First-principles data

As measured, unstrained NiSi (Pnma) has a volume of 12.15 Å³/atom (diffraction). When MnP-type NiSi [Pnma] (+2% biaxial strain in the (100) plane) is calculated with r2SCAN, the volume is 12 Å³/atom.

When Zr₂Ti₂GeSi [P4mm] is calculated with HISS, the volume is 18 Å³/atom.

Experiment gives unstrained TiLa2MgO6 (P21/c) a volume of 12.10 Å³/atom (diffraction). When TiLa₂MgO₆ [C2/m] (+2.4% uniaxial strain along [001]) is calculated with PBEsol, the volume is 12 Å³/atom.

When sodium tetrathiotantalate [I-42m] is calculated with MS-PBEl, the volume is 29 Å³/atom.

We ran HSE06 on WNb3C3 [R3m] and found that its volume is 12 Å³/atom.

When Hf2RhNiCu2Al2 [P-4m2] is calculated with HSE06, the volume is 15 Å³/atom.

When HgHfS₂ [P3m1] is calculated with PET-OMat-S (machine-learned potential), the volume is 29 Å³/atom.

We ran LDA on TiSiC₂ [R3m] and found that its volume is 11 Å³/atom.

Measurements on Nb3B4 (Immm) find a volume of 10.97 Å³/atom (diffraction). When Nb3B4 [Immm] is calculated with PBEsol, the volume is 10 Å³/atom.

We ran PBEsol on NiFe₂Mn₂ [I4mm] (+0.5% uniaxial strain along [001]) (remark: doubtful) and found that its volume is 11 Å³/atom.

We ran N12 on Cu5Au [P2/m] and found that its volume is 13 Å³/atom.

When In3AlAs4 [Pmm2] is calculated with AM05, the volume is 27 Å³/atom.